Simulation summary

r2SCAN run on VBe4C3 in R-3m finished: density = 3.49 g/cm³, energy above competing phases = 63 meV/atom, cohesive energy = 5.64 eV/atom, states at Fermi level = 0.14 per eV per atom
r2SCAN run on BaYNi4P4 in P4/mmm, #123 finished: net magnetic moment = 0.0 μB/atom
r²SCAN+rVV10 run on Ca2Mn4As3P in C2/m, #12 finished: density-of-states mass of the electrons = 1.45 mₑ, electron mass in the lightest direction = 1.00 mₑ, electron mass in the heaviest direction = 1.51 mₑ, electrons' distance to the next band at their edge = 0.04 eV, density-of-states mass of the holes = 0.83 mₑ, hole mass in the lightest direction = 0.35 mₑ
r2SCAN run on cubic barium disilicide finished: theoretical least direct gap = 0.18 eV; vs measured: BaSi2 (Pnma): smallest direct gap = 1.39 eV (film, 500 nm, 295 K, direct absorption edge from photocurrent spectrum)